Calculated properties

Formula; Space group; System; Theory; Remark; Result; expt.
NbW3; P4/mmm; -; WC; -; "electronic density of states near the Fermi level (within about 0.2 eV) 0.379 states/eV per atom; average electron speed at the Fermi level 7.908 10⁵ m/s"; -
Ni3Si; Pm-3m; -0.8% uniaxial strain along [111]; PBE; -; average volume per atom 10.7 A^3/atom; -
ZnSe; -; -; r2SCAN+rVV10; -; average volume per atom 22.5 A^3/atom; volume 22.55 Å³/atom (diffraction)
B2 MgTl; Pm-3m; -; r²SCAN; -; average volume per atom 23.9 A^3/atom; volume 23.88 Å³/atom (diffraction)
rhombohedral Sb; R-3m; +2% biaxial strain in the (0001) plane, other dimensions held; r²SCAN; doubtful: the k-mesh, or the interpolation on it, may be too coarse; electronic density of states near the Fermi level (within about 0.2 eV) 0.054 states/eV per atom; -
D022 TaAl3; I4/mmm; at 9 GPa; PBEsol; -; c-axis resistivity scaling figure of merit (ρ_0λ) 44.13 10⁻¹⁶ Ω m²; -
BAl2As3; Imm2; -; PET-OMAD-S (machine-learned potential); -; average volume per atom 19.5 A^3/atom; -
ZnO; F-43m; at 9 GPa; PBEsol on HSE06 bands with spin–orbit coupling; -; 300 K electron mobility averaged over x, y and z 232.1 cm2/V·s; ZnO (zincite, P63mc) at ambient pressure: electron mobility 200 cm²/(V s) (lattice mobility)
wurtzite ZnS; P63mc; at 8 GPa; PBEsol; -; theoretical direct band gap 2.518 eV; ZnS (2H, P63mc) at ambient pressure: band gap 3.91 eV (2 K, gap at Gamma)
zinc-blende AlP; -; +1.2% biaxial strain in the (001) plane; PBEsol+D3(BJ); -; theoretical direct band gap 3.152 eV; unstrained AlP (F-43m): smallest direct gap 3.6 eV (298 K)
TiN; -; +2% uniaxial strain along [111]; r²SCAN; -; "electronic density of states near the Fermi level (within about 0.2 eV) 0.416 states/eV per atom; average electron speed at the Fermi level 7.134 10⁵ m/s; intraband plasma frequency ω_p (isotropic average) 7.769 eV; in-plane Drude plasma frequency 7.857 eV; c-axis Drude plasma frequency 7.589 eV; (ρλ)_avg over directions 6.046 10⁻¹⁶ Ω m²"; unstrained TiN (Fm-3m): plasma energy 7 eV
MgO; Fm-3m; +1% biaxial strain in the (110) plane; rigid-ion Morse (force field); -; average volume per atom 9.7 A^3/atom; unstrained MgO (Fm-3m): volume 9.44 Å³/atom (diffraction)
HgTe; F-43m; -; PBEsol; -; "VRH shear modulus G 14.26 GPa; E_VRH 38.43 GPa; second-order elastic constant C11 52.53 GPa; second-order elastic constant C12 36.53 GPa; second-order elastic constant C44 21.00 GPa; ν (Hill average) 0.347"; shear modulus 14.7 GPa, Young's modulus 39.4 GPa (290 K, Hill average from single-crystal stiffnesses), C11 53.6 GPa (cubic), C12 38.1 GPa (zincblende, 290 K), C44 22.6 GPa, Poisson's ratio 0.344 (isotropic average of measured elastic constants)
rock-salt RbCl; Fm-3m; -; PBE; -; average volume per atom 37.6 A^3/atom; volume 35.60 Å³/atom (diffraction)
fluorite-type PtSn2; Fm-3m; -1.5% uniaxial strain along [111]; LDA; -; theoretical electronic band gap 0.00 eV; -
ZnSiN2; P3m1; +2% biaxial strain in the (10-10) plane; PBEsol; -; CBM effective mass 0.22 m_0; -